Computed values

zinc manganese phosphide (ZnMnP) (space group #129) | GGA-PBEsol (remark: doubtful: it relaxed to a cell whose proportions differ from the given one's by over 8%) | atomic volume 12.8 Å^3/atom
silver zinc tin sulfide (Ag2ZnSnS4) (space group #82) | r²SCAN (remark: doubtful) | static relative permittivity 9.6
AlB2-type YB2 (space group P6/mmm) | MACE-MPA-0 (machine-learned potential) | formation energy -0.58 eV atom⁻¹
SrZn2MgGa (space group I4mm) | r²SCAN | atomic volume 22.2 Å^3/atom
AlGa2PSb2 (space group I-4m2) | r²SCAN | atomic volume 26.0 Å^3/atom
cesium zinc bismuth fluoride (CsZnBiF6) (space group #149), (10-10) in-plane biaxial strain of -1.5% | r2SCAN+D4 (remark: without LO-TO splitting) | highest optical phonon frequency at Γ 439 1/cm
SiP (space group #164), (0001) in-plane biaxial strain of +2% | rev-vdW-DF2 | calculated band gap 0.00 eV; vs measured: unstrained SiP (Cmc21): band gap = 1.71 eV
HfTi2Ir9 (space group P-3m1) | WC (remark: doubtful: it includes the strain energy of another functional's geometry) | excess enthalpy over a mechanical mixture of Pm-3m TiIr3 and Pm-3m HfIr3 10.26 meV/atom
magnesium bismuth oxide (MgBi2O6) (space group #12) | r²SCAN | crystal density 7.271 g cm⁻³ | average nearest-neighbor distance 2.021 Å | a 10.49 Å | b-axis lattice constant 3.997 Å | unit-cell edge length c 6.663 Å | angle between the a and c axes of the conventional cell 118.3 degrees
magnesium zinc selenide (MgZn2Se3) (space group #156) | optB86b-vdW | directional harmonic mean hole mass ⟨1/mh*⟩⁻¹ 0.285 mₑ
CdBe3STe3 (space group R3m) | GGA-PBEsol (remark: doubtful) | electron band mass 0.27 mₑ
Hf-In compound HfIn2 (space group #123) | r²SCAN | atomic volume 23.5 Å^3/atom
Li2GeO3 (space group #19) | GGA-PBEsol | Debye temperature from elastic constants 430.1 K
lanthanum oxide (LaO2) (space group #71) | GGA-PBEsol | atomic volume 16.1 Å^3/atom
TiPt2S2Se4 (space group #156), (0001) in-plane biaxial strain of -0.5% | GFN1-xTB (tight binding) (remark: doubtful: it relaxed to a cell whose proportions differ from the given one's by over 8%; without LO-TO splitting) | highest optical phonon frequency at Γ 273 1/cm
Hf-Ir-Ni compound Hf2IrNi3 (space group #166) | rSCAN (remark: doubtful: it includes the strain energy of another functional's geometry) | formation energy -0.60 eV atom⁻¹